{"compound": "YAuSb", "space_group": "F-43m", "method": "DFT-r2SCAN", "E_form [eV per atom]": -0.81}
{"compound": "(0001)-oriented 211 MAX phase vanadium aluminium carbide surface", "method": "r2SCAN+rVV10", "surface energy per unit area [J/m2]": 2.73}
{"compound": "BaZn4O5", "space_group": "Cmmm", "method": "DFT-HSE06", "calculated band-gap energy [eV]": 2.83}
{"compound": "(0001)-oriented LiYS2 surface", "space_group": "R-3m", "system": "another termination", "method": "DFT-r2SCAN", "remark": "may be polar", "surface energy per unit area [J/m2]": 1.33}
{"compound": "Si11N12", "space_group": "I-43m", "method": "DFT-r2SCAN", "modulus of rigidity (G) [GPa]": 120, "elastic modulus (E) [GPa]": 300}
{"compound": "Sr2SiSe4", "space_group": "P21/m", "method": "r2SCAN+rVV10", "net spin moment [μB per atom]": 0.00}
{"compound": "NaAgCrO5", "space_group": "C2/c", "method": "r2SCAN+U", "E_form [eV per atom]": -1.28}
{"compound": "BaLuPt2", "space_group": "Pmmn", "method": "PBEsol, harmonic", "lowest zone-centre optic phonon wavenumber calculated with PBEsol (negative when imaginary) [1/cm]": 32, "PBEsol maximum zone-center phonon frequency without the nonanalytic term [1/cm]": 138, "lowest cell-doubling zone-boundary phonon frequency from PBEsol (imaginary frequencies given as negative) [1/cm]": 14, "most negative phonon frequency (PBEsol, 0 if no imaginary modes) [1/cm]": 0, "PBEsol highest phonon frequency ω_max [1/cm]": 144, "average phonon frequency (PBEsol) [1/cm]": 86}
{"compound": "(20-21)-oriented ThRu3B2 surface", "space_group": "P6/mmm", "method": "DFT-PBE", "surface energy per unit area [J/m2]": 2.02}
{"compound": "(110)-oriented BaMg2Cu3 surface", "space_group": "Cmmm", "method": "PET-MAD", "NH3 dissociation TS energy from a machine-learning potential on structures it optimized [eV]": 0.34, "adsorption energy of intact NH3 from a machine-learned potential, with geometries optimized by the same potential [eV]": -1.06, "machine-learned force field (MLFF) energy of side-by-side NH3 dissociation products at MLFF-optimized geometries [eV]": -0.62}
{"compound": "RbLuS2", "space_group": "R-3m", "experiment": "volume = 26.25 Å³/atom (293 K, diffraction)", "method": "DFT-r2SCAN", "cell volume per atom [Å³ per atom]": 26.3}
{"compound": "Si, doped with 10^17.15 cm⁻³ In, grown at 1050 °C", "method": "HSE (25% exact exchange in Si, 33% in Ge) defect energies with mass action", "remark": "an upper limit", "log₁₀(compensating charge density/cm⁻³)": 12}
{"compound": "LiCaSb", "space_group": "Pnma", "method": "DFT-HSE06", "calculated band-gap energy [eV]": 1.22}
{"compound": "NpCu2Ge2", "space_group": "I4/mmm", "method": "DFT-r2SCAN", "ρ_calc [g/cc]": 9.85, "energy relative to competing phases [meV per atom]": -106, "E_coh per atom [eV per atom]": 4.43, "electronic DOS g(E_F) [per eV per atom]": 0.26}
{"compound": "LaCo3", "space_group": "C2/m", "method": "DFT-r2SCAN", "ρ_calc [g/cc]": 8.18, "energy relative to competing phases [meV per atom]": 96, "E_coh per atom [eV per atom]": 4.47, "electronic DOS g(E_F) [per eV per atom]": 0.70}
{"compound": "WSi", "space_group": "P4/nmm", "method": "DFT-PBE", "E_form [eV per atom]": -0.26}
{"compound": "(311)-oriented C15 ZrV2 surface", "method": "DFT-r2SCAN", "surface energy per unit area [J/m2]": 1.92}
{"compound": "SrPtSb-type BaPtAs", "method": "DFT-r2SCAN", "E_form [eV per atom]": -1.14}
{"compound": "monoclinic double perovskite Sr2MnTeO6", "system": "neutral vacant O site (Va_O), in the oxygen-rich limit", "method": "r2SCAN+U", "E_f [eV]": 3.74}
{"compound": "D0a NbNi3", "experiment": "formation enthalpy = -130 kJ/mol (give or take 0.049, by calorimetry)", "method": "DFT-PBE", "E_form [eV per atom]": -0.31}
{"compound": "K2MgO2", "space_group": "Ibam", "method": "a hybrid's calculation of manganese's light (HSE06 ΔSCF on r2SCAN+U's structure, scaled to measurement)", "Mn²⁺ photoluminescence (PL) energy [eV]": 1.94}
{"compound": "Cs2Li2GeO4", "space_group": "P-1", "method": "DFT-r2SCAN", "ρ_calc [g/cc]": 4.59, "energy relative to competing phases [meV per atom]": -23, "E_coh per atom [eV per atom]": 4.17}
{"compound": "magnesium-doped CuScO2 with a dopant concentration of 10^17.45 cm⁻³, annealed at 550 °C after growth at 775 °C, an anion share of 0.42, a copper share of 0 and a hydrogen partial pressure of 10^−0.5 bar", "method": "VASP (PBEsol)", "remark": "hydrogen from H2 or its compound with the anion, whichever gives it the lower chemical potential", "acceptor ionization energy [eV]": 0.256}
{"compound": "(11-20)-oriented LiPt3B surface", "space_group": "P-62m", "method": "DFT-r2SCAN", "surface energy per unit area [J/m2]": 1.41}